Simulation summary

ScReN3 (Cmcm) / a learned potential / height above the crystal of the lowest other structure that a search finds, as a learned potential, and not DFT, relaxes both: -8 meV per atom
Rh3CuH (P-3m1) / DFT-r2SCAN / shear modulus: 96 GPa / Young's modulus: 253 GPa
Mg2As2O7 (P21/c) / DFT-r2SCAN / density: 4.13 g/cm³ / energy above competing phases: 26 meV/atom / cohesive energy: 4.66 eV/atom [observed: Mg2As2O7 (thortveitite type, C2/m): density 4.004 g/cm³ (X-ray density)]
cubic Cs$_{2}$TlAlF$_{6}$ (#225), (111) face / band alignment in G0W0 (on r2SCAN's bands) / ionisation energy by G0W0 at the most stable face: 7.93 eV / electron affinity by G0W0 at the most stable face: -1.04 eV
monoclinic Cs$_{3}$TiS$_{3}$ (#12) / DFT-r2SCAN / formation energy: -1.52 eV/atom
Cs2PdTe2 (Immm) / DD-RSH-CAM with spin-orbit coupling / calculated band gap: 1.56 eV
trigonal ScHf$_{8}$Mo$_{4}$Sn$_{3}$B$_{20}$ (#164) / DFT-r2SCAN / density: 9.77 g/cm³ / energy above competing phases: 74 meV/atom / cohesive energy: 6.66 eV/atom / states at Fermi level: 0.24 per eV per atom
rhombohedral RbBO$_{2}$ (#167) / DFT-r2SCAN / mean surface energy of the equilibrium shape: 0.32 J/m² / share of the equilibrium shape on its main form of face: 45 % / flatness of the equilibrium shape: 1.87 / elongation of the equilibrium shape: 1 / sphericity of the equilibrium shape: 0.86 / formation energy of a 5 nm particle: -2.395 eV per atom
Mg3Pd2 (P4/mbm) / DFT-r2SCAN / formation energy: -0.55 eV/atom
cubic ZrTaTc$_{2}$ (#225) / DFT-r2SCAN / density: 11.65 g/cm³ / cohesive energy: 7.04 eV/atom / states at Fermi level: 0.77 per eV per atom
HfO2 (Pbca) / DFT-HSE06 / calculated least direct gap: 5.66 eV [observed: HfO2 (monoclinic, P21/c): smallest direct gap 5.61 eV (powder, 300 K, diffuse reflectance)]
hexagonal Ca$_{5}$V$_{3}$O$_{13}$ (#176) / DFT-HSE06 / magnetic moment: 0.00 μB/atom